{"compound": "Pb3MgS4", "space_group": "R-3m, no. 166", "method": "vdW-DF2", "formation enthalpy [eV per atom]": -0.93}
{"compound": "C3H9Br2IS", "space_group": "C2/c, no. 15", "experimental value": "volume = 15.46 Å³/atom (293 K, diffraction)", "method": "r2SCAN", "cell volume per atom [Å³ per atom]": 15.8}
{"compound": "Sn2GeZnS4", "space_group": "Pm", "method": "r2SCAN+rVV10", "crystal density [g cm⁻³]": 4.505, "nearest-neighbor distance averaged over all atoms [angstrom]": 2.416, "a [angstrom]": 4.736, "cell parameter along the b axis [angstrom]": 3.786, "cell parameter along the c axis [angstrom]": 10.35, "β (conventional cell) [degrees]": 90.08}
{"compound": "MgPb3Se4", "space_group": "I4/mmm, no. 139", "method": "PBEsol", "theoretical E_gap [eV]": 0.21}
{"compound": "InCo3Mn2", "space_group": "Cmmm, no. 65", "method": "PET-OMat-S (machine-learned potential)", "cell volume per atom [Å³ per atom]": 12.7}
{"compound": "Pb4BaS5", "space_group": "Immm, no. 71", "method": "r2SCAN", "CBM effective mass [m_e]": 0.35}
{"compound": "AuMgAs", "space_group": "P6_3/mmc, no. 194", "system": "in the unit cell of MgAuP", "method": "HSE06", "theoretical E_gap [eV]": 0.00}
{"compound": "Ni4ZrHf2Si4", "space_group": "Immm, no. 71", "system": "-1% uniaxial deformation along [001]", "method": "r2SCAN", "theoretical E_gap [eV]": 0.00}
{"compound": "Al5NAs2Sb2", "space_group": "Cm, no. 8", "system": "P = 0.5 GPa", "method": "r2SCAN", "electronic DOS in a window of about ±0.2 eV centered on the Fermi energy [states/eV per atom]": 0.064}
{"compound": "Pt4SnS10", "space_group": "C2/m, no. 12", "system": "P = 4.5 GPa", "method": "r2SCAN+D3(BJ)", "a [angstrom]": 20.79, "cell parameter along the b axis [angstrom]": 3.560, "cell parameter along the c axis [angstrom]": 7.854, "crystal density [g cm⁻³]": 7.621, "nearest-neighbor distance averaged over all atoms [angstrom]": 2.386, "shortest S–neighbor distance in the first coordination shell [angstrom]": 2.374}
{"compound": "Ni3CoFe6", "space_group": "P4mm, no. 99", "method": "SOGGA", "magnetic moment [Bohr magnetons per atom]": 1.81}
{"compound": "Pb4Ga4GeS12", "space_group": "P-421c", "system": "+1.2% biaxial strain in the (001) plane", "method": "PET-OMAD-S (machine-learned potential)", "remark": "without LO-TO splitting", "ω_max(Γ) [cm-1]": 390}
{"compound": "Mg2SiO4", "space_group": "P-3m1, no. 164", "system": "-2.25% uniaxial deformation along [1-100]", "experimental value": "unstrained Mg2SiO4 (olivine): refractive index = 1.65 (at 589 nm, mean index)", "method": "MGGAC", "strong optical absorption onset E_onset at 10 μm⁻¹ [eV]": 7.422, "reflectance R at λ = 589 nm [%]": 5.419, "index of refraction at 589 nm": 1.607, "extinction coefficient at 589 nm": 0.000, "index of refraction at 193 nm": 1.807, "extinction coefficient at 193 nm": 0.007}
{"compound": "Ga2InTeSe2", "space_group": "P3m1, no. 156", "method": "GW (G₀W₀@HSE06)", "theoretical E_gap [eV]": 1.25}
{"compound": "ZnMnZr2", "space_group": "P4/mmm, no. 123", "system": "P = 7.5 GPa", "method": "r2SCAN", "electronic DOS in a window of about ±0.2 eV centered on the Fermi energy [states/eV per atom]": 0.702, "avg. Fermi velocity v_F [10⁵ m/s]": 3.587}
{"compound": "Ag3AuSe2", "space_group": "R32", "experimental value": "Ag3AuSe2 (I4132): formation enthalpy = -0.133 eV per atom (at 298 K, by galvanic cell measurements)", "method": "r2SCAN", "formation enthalpy [eV per atom]": -0.11}